DFT results

| compound | symmetry | observed | functional | remark | result |
|---|---|---|---|---|---|
| TeSePtS₆ | Cm, No. 8 | - | HSE06+D3(BJ) | doubtful: the cell and its end members may not have kept one structure | energy of mixing from Te2PtS6 and Se2PtS6 in the C2/m structure 13.60 meV/atom |
| NbAgNi₄ | F4̄3m, No. 216 | - | MACE-MPA-0 (machine-learned potential) | - | bulk modulus 208 GPa |
| ScAl2N3 | Imm2 | - | DFT-r2SCAN | without LO-TO splitting | highest zone-center phonon frequency 693 cm-1 |
| InS | Cmcm | InS (Pnnm): volume 23.29 Å³/atom (diffraction) | DFT-r2SCAN | - | volume 22.5 Å³/atom |